How well do first-principles methods describe NaMo6Br13 (P-1)?

Volume. Calculations give 27.61 Å³/atom with r²SCAN+U+rVV10. Measurements give 27.45 Å³/atom (diffraction).